When HgB2C8N8 (P-3m1) is calculated with r2SCAN+D3(BJ), the lattice parameter a is 7.819 angstrom, the cell length c is 5.894 angstrom, the mass density is 2.290 g/cm³ and the mean nearest-neighbor separation is 1.259 angstrom. In experiments on it, a = 7.817, c = 6.017 Å.